Calculated properties

Within r2SCAN+U, NiTiMoO6 (space group Pbcn) is found to have a formation energy of -2.2 eV/atom.
Sm₄EuNi₃C (space group Cmcm) was studied in DFT (r2SCAN), where its formation energy equals -0.3 eV/atom.
In the lab, NiSe2 (Pa-3) shows a formation enthalpy of -109 kJ/mol (give or take 0.044, at 298 K). Within DFT (r2SCAN), marcasite-type NiSe2 (space group Pnnm) is found to have a formation energy of -0.3 eV/atom.
Zn₃CoTe₅ (space group P2₁) was studied in r2SCAN+rVV10, where its formation energy equals -0.4 eV/atom.
Experiment gives Ga2Te3 (α, F-43m) a formation enthalpy of -239 kJ/mol, or -0.495 eV/atom. Within DFT (r2SCAN), Ga₂Te₃ (space group P2₁/c) is found to have a formation energy of -0.4 eV/atom.
Sc3VFe5 (space group C2/c) was studied in DFT (r2SCAN), where its formation energy equals -0.2 eV/atom.
Within r2SCAN+rVV10, SnOS (space group P2/m) is found to have a formation energy of -1.2 eV/atom.
Within r2SCAN+rVV10, Y₂SbO₅ (space group P-1) is found to have a formation energy of -3.1 eV/atom.
Within DFT (r2SCAN), Sc₂NiPt (space group Fm-3m) is found to have a formation energy of -0.9 eV/atom.
Within DFT (r2SCAN), Ti₃Co₃GaGe₂ (space group P-62m) is found to have a formation energy of -0.5 eV/atom.
CaPb(CO₃)₂ (space group P2₁/c) was studied in DFT (r2SCAN), where its formation energy equals -2.0 eV/atom.
AgSn2Bi3 (space group P3m1) was studied in r2SCAN+rVV10, where its formation energy equals 0.1 eV/atom.
Within DFT (r2SCAN), Pt₃AgO (space group Pm) is found to have a formation energy of -0.2 eV/atom.
In₂SbTe₅ (space group P-3m1) was studied in r2SCAN+rVV10, where its formation energy equals -0.3 eV/atom.
Bi₄Co₃IO₁₄ (space group Cm) was studied in r2SCAN+U, where its formation energy equals -1.1 eV/atom.
Within DFT (r2SCAN), Y2Co12P7 (space group P-6) is found to have a formation energy of -0.7 eV/atom.